Calculated properties

| Crystal | Symmetry | System | Theory | Remark | Result | observed |
|---|---|---|---|---|---|---|
| GeSb₂Te₄ | I-4m2 | at 0.5 GPa | DFT-PBEsol | - | change in cell volume -1.032 % | - |
| CuZrWO₆ | P4₂nm | - | DFT-PBEsol | - | volume 12 Å^3/atom | - |
| Ba2PtCdC6 | Fm-3m | - | DFT-PBE | doubtful: it includes the strain energy of another functional's geometry | ΔH_f 2.0 eV per atom | - |
| MgCdHF₃ | Cmcm | under biaxial strain of +0.5% in the (001) plane | DFT-PBEsol | - | m_e* 1.03 m0 | - |
| ordered CdS₀.₅Te₀.₂₅Se₀.₂₅ | Amm2 | - | DFT (LDA) | doubtful: it includes the strain energy of another functional's geometry | relative energy taking the Pm atomic ordering with 46% unlike-species pairs as zero 15.40 meV atom⁻¹ | - |
| KSrNbSbO₆ | F-43m | - | MACE-MPA-0 (machine-learned potential) | - | polycrystalline shear modulus in the Voigt-Reuss-Hill approximation 61.99 GPa; polycrystalline Young's modulus (Hill) 153.7 GPa; elastic stiffness coefficient c11 225.5 GPa; elastic stiffness coefficient c12 34.60 GPa; elastic stiffness coefficient c44 46.11 GPa; polycrystalline Poisson's ratio ν (Hill average) 0.239 | - |
| Cr2Nb2C3Si | P3m1 | - | DFT (LDA) | - | unit cell dimension a 3.006 Å; unit-cell parameter c 21.75 Å; ρ 6.906 g/cc; mean nearest-neighbour (NN) spacing 2.129 Å; min. Si–1NN distance 2.499 Å; largest Si–ligand distance in the first coordination shell 3.185 Å | - |
| CuPdNiGa | F-43m | at 2.5 GPa | CHGNet 0.3.0 (machine-learned potential) | - | volume 13 Å^3/atom | - |
| ordered Cd₀.₇₅Zn₀.₂₅Te₀.₅Se₀.₅ | Amm2 | -3.6% [001] uniaxial strain | HSE06@PBE | - | calculated smallest valence-to-conduction band gap at the same k-point 1.254 eV | - |
| ordered In₀.₇₅Ga₀.₂₅Se₀.₇₅S₀.₂₅ | - | 2D sheet, biaxial in-plane strain ε = +0.75% | MS2 | - | calculated energy band gap 1.6 eV | - |
| anti-CdCl2-type Cs₂O | R-3m | under biaxial strain of -1.2% in the (0001) plane | PBEsol+D3(BJ) | - | volume 30 Å^3/atom | unstrained Cs2O (R-3m): volume = 33.10 Å³/atom (diffraction) |
| Mg₄VN₄ | P-43m | - | WC | - | DOS within ~0.2 eV of E_F 0.327 states/eV per atom; DOS spin polarization near E_F 99.55 %; largest atomic spin magnetic moment 0.952 μ_B | - |